{"compound": "lanthanum tantalum oxynitride", "space_group": "Fmmm", "method": "HSE06", "theoretical Eg [eV]": 1.62, "experimental value": "LaTaON2 (perovskite): optical gap = 2.0 eV (powder, 298 K, diffuse reflectance onset)"}
{"compound": "Ag₃CrO₆", "space_group": "Cmc2₁", "method": "r²SCAN", "principal component of the electric field gradient at the chromium site [×10²¹ V/m²]": 0.52, "asymmetry parameter of the electric field gradient at Cr": 0.89, "size of the Cr NMR quadrupolar coupling CQ [MHz]": 1.88, "highest Cr NQR frequency [MHz]": 1.05}
{"compound": "Mg2NiSn", "space_group": "P63/mmc", "method": "r²SCAN", "number of electrons in occupied 3d states per Ni atom": 9.1, "DOS-weighted average of E − EF over occupied Ni 3d states [eV]": -2.16, "number of electrons in occupied 5s states per Sn atom": 1.6, "DOS-weighted average of E − EF over occupied Sn 5s states [eV]": -8.21, "number of electrons in occupied 5p states per Sn atom": 3.8, "DOS-weighted average of E − EF over occupied Sn 5p states [eV]": -3.44}
{"compound": "K₂PbZr₃O₈", "space_group": "R3m", "method": "r2SCAN shifted to the HSE06 gap + SOC", "zero-frequency electronic refractive index": 1.93, "high-frequency dielectric constant": 3.72, "refractive index at 589 nm": 1.98, "long-wavelength birefringence": 0.142, "optical birefringence at 589 nm": 0.155, "νd": 28}
{"compound": "BaAuIn₅", "space_group": "P4/mmm", "method": "r²SCAN", "ε1 at 633 nm": -17, "imaginary relative permittivity (2nk) at 633 nm": 19}
{"compound": "Mg₃PtSn", "space_group": "C2/m", "method": "r²SCAN", "reflectance at 450 nm [%]": 61, "reflectance at 550 nm [%]": 57, "reflectance at 633 nm [%]": 57, "reflectance at 650 nm [%]": 57}
{"compound": "Sr₃Pt₂Bi₃", "space_group": "Cmcm", "method": "r2SCAN+rVV10", "ε1 at 633 nm": 4.1, "imaginary relative permittivity (2nk) at 633 nm": 14}
{"compound": "PdCu₁₂Au₃", "space_group": "P4/mmm", "method": "r²SCAN", "interband contribution to ε2 at 3 eV": 7.9, "interband contribution to ε2 at 5 eV": 5.3}
{"compound": "InBrF2", "space_group": "C2/m", "method": "r2SCAN+rVV10", "energy above the hull (EAH) [meV per atom]": 66, "E_coh [eV per atom]": 3.64, "density [g/cm3]": 4.68}
{"compound": "Rb₂K₂ZnSb₂", "space_group": "R-3m", "method": "r2SCAN + SOC", "spin splitting of the valence band [meV]": 0.00, "valence-band linear Rashba/Dresselhaus spin-splitting coefficient [eV Å]": 0.00, "magnitude of the conduction-band spin splitting [meV]": 0.00, "linear spin-splitting coefficient of the conduction band [eV Å]": 0.00}
{"compound": "YPtAl", "space_group": "Pnma", "method": "r²SCAN", "Y 4d contribution to N(EF) in states per eV per Y atom": 0.59, "Pt 5d contribution to N(EF) in states per eV per Pt atom": 0.15, "Al 3p contribution to N(EF) in states per eV per Al atom": 0.44}
{"compound": "Bi₂Cu₂O₂TeS", "space_group": "P4mm", "method": "r²SCAN", "me* in the ab plane [m0]": 0.26, "electron m* (∥ c) [m0]": 11}
{"compound": "Ba₃SiI₂", "space_group": "Fddd", "method": "r2SCAN+rVV10", "volume [Å3/atom]": 43.4, "experimental value": "volume = 43.50 Å³/atom (diffraction)"}
{"compound": "PbS", "space_group": "Pnma", "method": "r2SCAN + SOC", "spin splitting of the valence band [meV]": 0.00, "valence-band linear Rashba/Dresselhaus spin-splitting coefficient [eV Å]": 0.00, "magnitude of the conduction-band spin splitting [meV]": 0.00, "linear spin-splitting coefficient of the conduction band [eV Å]": 0.00}
{"compound": "CsLaCo₂Br₈", "space_group": "R-3", "method": "r2SCAN+U+rVV10 shifted to the HSE06 gap", "no(589 nm)": 1.87, "refractive index n in the crystallographic c direction at λ = 589 nm": 1.91}
{"compound": "TlNi(CO₃)₂", "space_group": "R-3", "method": "HSE06", "theoretical Eg [eV]": 0.88}